We ran DFT (r2SCAN) on hexagonal Ru<sub>6</sub>ScGe<sub>6</sub> (space group P6/mmm) and found that its volume is 15.4 Å³/atom.

When YHfPt4Si2 (space group Amm2) is calculated with DFT (r2SCAN), the volume is 16.6 Å³/atom.

When tetragonal Zn<sub>5</sub>Ni<sub>4</sub>Mn (space group P4/mmm) is calculated with DFT (r2SCAN), the volume is 12.1 Å³/atom.

We ran r2SCAN+rVV10 on monoclinic CH<sub>4</sub>S (space group C2/c) and found that its volume is 11.0 Å³/atom.

We ran DFT (r2SCAN) on TiSi2 (space group Pnma) and found that its volume is 14.4 Å³/atom. Experimentally, TiSi2 (Fddd) has a volume of 14.14 Å³/atom (diffraction).

When monoclinic ordered Rb<sub>0.5</sub>K<sub>0.5</sub>InO (space group Cm) is calculated with DFT (r2SCAN), the volume is 24.1 Å³/atom.

When Rb4PbPa3O12 (space group Im-3m) is calculated with DFT (r2SCAN), the volume is 16.5 Å³/atom.

We ran r2SCAN+rVV10 on triclinic C<sub>13</sub>H<sub>18</sub>N<sub>8</sub> (space group P-1) and found that its volume is 8.5 Å³/atom.

We ran DFT (r2SCAN) on tetragonal SnWTi<sub>2</sub> (space group P4/mmm) and found that its volume is 17.0 Å³/atom.

We ran r2SCAN+rVV10 on rhombohedral La<sub>2</sub>AsSe (space group R-3m) and found that its volume is 28.8 Å³/atom.

We ran DFT (r2SCAN) on hexagonal RuLa (space group P6<sub>3</sub>/mmc) and found that its volume is 25.5 Å³/atom.

When monoclinic ScZnCaNaSi<sub>4</sub>O<sub>12</sub> (space group C2) is calculated with DFT (r2SCAN), the volume is 11.2 Å³/atom.

When orthorhombic Zn<sub>5</sub>Ir<sub>6</sub>Ge (space group Cmmm) is calculated with DFT (r2SCAN), the volume is 13.6 Å³/atom.

We ran DFT (r2SCAN) on Pd6Sn2Se (space group P-62m) and found that its volume is 16.7 Å³/atom.

When orthorhombic UYPo<sub>4</sub> (space group Imm2) is calculated with r2SCAN+rVV10, the volume is 33.4 Å³/atom.

When BaLaPt8B2 (space group P6/mmm) is calculated with DFT (r2SCAN), the volume is 17.1 Å³/atom.

We ran r2SCAN+U+rVV10 on tetragonal Cr<sub>2</sub>Cs<sub>3</sub>Br<sub>7</sub> (space group I4/mmm) and found that its volume is 33.0 Å³/atom.

When monoclinic Rh<sub>5</sub>Mg (space group Cm) is calculated with DFT (r2SCAN), the volume is 14.1 Å³/atom.

We ran DFT (r2SCAN) on tetragonal Ir<sub>2</sub>Rh<sub>4</sub>La (space group I4/mmm) and found that its volume is 16.4 Å³/atom.

We ran DFT (r2SCAN) on rhombohedral VY<sub>6</sub>O<sub>12</sub> (space group R-3) and found that its volume is 13.1 Å³/atom.

We ran DFT (r2SCAN) on monoclinic MgCuBi<sub>2</sub>Ba<sub>2</sub>F<sub>14</sub> (space group C2/c) and found that its volume is 15.2 Å³/atom.

When rhombohedral SnCaI (space group R-3m) is calculated with r2SCAN+rVV10, the volume is 35.1 Å³/atom.

When monoclinic HgKSbSe<sub>3</sub> (space group P2<sub>1</sub>/m) is calculated with r2SCAN+rVV10, the volume is 30.0 Å³/atom.

We ran r2SCAN+rVV10 on KCe2CuSe4 (space group Cmcm) and found that its volume is 27.7 Å³/atom.